Simulation summary

When MoPt<sub>2</sub> in Fd-3m is calculated with PBEsol, the cell volume per atom is 15.7 Å3/atom. Experimentally, MoPt2 (Immm) has a volume of 14.77 Å³/atom (diffraction).
We ran LDA on AlBCo in P4/nmm and found that its cell volume per atom is 9.8 Å3/atom.
When ordered Mg<sub>0.5</sub>Zn<sub>0.5</sub>S<sub>0.75</sub>Te<sub>0.25</sub> in P3m1 is calculated with SCAN+rVV10, the cell volume per atom is 23.0 Å3/atom.
We ran PBEsol on C<sub>4</sub>V<sub>3</sub>Zr in Pm-3m and found that its cell volume per atom is 9.8 Å3/atom.